Simulation summary

TlCs4Cl5 [I4, tetragonal], uniaxial [100] strain of -2.4%
functional: GGA-PBEsol
total (electronic + ionic) dielectric constant: 8.5

K2Po [I4/mmm, tetragonal]
functional: r²SCAN
total (electronic + ionic) dielectric constant: 5.9

wolframite-type NbScO4, uniaxial [001] strain of -1%
functional: GGA-PBEsol
total (electronic + ionic) dielectric constant: 25.9

Zn2BeMgTe4 [P3m1, trigonal]
functional: GGA-PBEsol
total (electronic + ionic) dielectric constant: 9.8

TlKRb2Cl4 [P2/m, monoclinic]
functional: GGA-PBEsol
total (electronic + ionic) dielectric constant: 8.1

ordered CdSiP1.5Sb0.5 [C2, monoclinic]
functional: r²SCAN
remark: doubtful
total (electronic + ionic) dielectric constant: 13.5

ordered Rb0.5Na0.5SnCl3 [R3, rhombohedral], at the lattice parameters of KNaSn2Cl6
functional: GGA-PBEsol
total (electronic + ionic) dielectric constant: 23.2

chalcopyrite AlAgTe2
functional: GGA-PBEsol
remark: doubtful
total (electronic + ionic) dielectric constant: 10.9

AuAsO2 [P21/m, monoclinic]
functional: GGA-PBEsol
total (electronic + ionic) dielectric constant: 28.0

rutile GeO2, shear strain of +1.5% between the [001] and [110] directions
functional: r²SCAN+D3(BJ)
total (electronic + ionic) dielectric constant: 12.6
measured: unstrained GeO2 (P42/mnm): static permittivity = 14.5 (single crystal, in the basal plane, infrared reflectance)

GaBP2 [Cm, monoclinic]
functional: r²SCAN+D3(BJ)
total (electronic + ionic) dielectric constant: 10.6

wurtzite-derived Mg2PN3, uniaxial [001] strain of -1%
functional: r²SCAN
total (electronic + ionic) dielectric constant: 9.3

Ir4Sb3AsSe4 [R3, rhombohedral]
functional: GGA-PBEsol
total (electronic + ionic) dielectric constant: 23.8

Ga5P3Se3 [Pmm2, orthorhombic]
functional: GGA-PBEsol
remark: doubtful
total (electronic + ionic) dielectric constant: 12.4

ordered ZnSn0.5Si0.5O3 [R3, rhombohedral], (11-20) in-plane biaxial strain of +3.6%
functional: GGA-PBEsol
total (electronic + ionic) dielectric constant: 21.9

Sr2GeO4 [I4/mmm, tetragonal], (001) in-plane biaxial strain of +2%
functional: GGA-PBEsol
total (electronic + ionic) dielectric constant: 22.7

phenacite-type Ge3N4, (10-10) in-plane biaxial strain of -2%
functional: GGA-PBEsol
total (electronic + ionic) dielectric constant: 10.3
measured: Ge3N4 (phase not stated): static permittivity = 6.5 (film)

ordered Mg0.5Cd0.25Zn0.25Se0.25S0.75 [Pm, monoclinic]
functional: GGA-PBEsol
total (electronic + ionic) dielectric constant: 8.3

InAgGeTe2S2 [C2, monoclinic]
functional: GGA-PBEsol
remark: doubtful
total (electronic + ionic) dielectric constant: 13.0

ordered LaAl0.5In0.5O3 [R-3, rhombohedral]
functional: r²SCAN+D4
total (electronic + ionic) dielectric constant: 29.9

IrZrSb [F-43m, cubic]
functional: GGA-PBEsol
total (electronic + ionic) dielectric constant: 22.0

AlNbO4 [P2/c], +1% biaxial strain in the (100) plane
functional: GGA-PBEsol
total (electronic + ionic) dielectric constant: 24.4
measured: unstrained AlNbO4 (C2/m): static permittivity = 12 (ceramic, at microwave frequency)

Mg3HgS2Se2 [R3m]
functional: r²SCAN+D3(BJ)
total (electronic + ionic) dielectric constant: 8.9

Sn2BeMgP4 [I-4, tetragonal]
functional: r²SCAN
total (electronic + ionic) dielectric constant: 11.5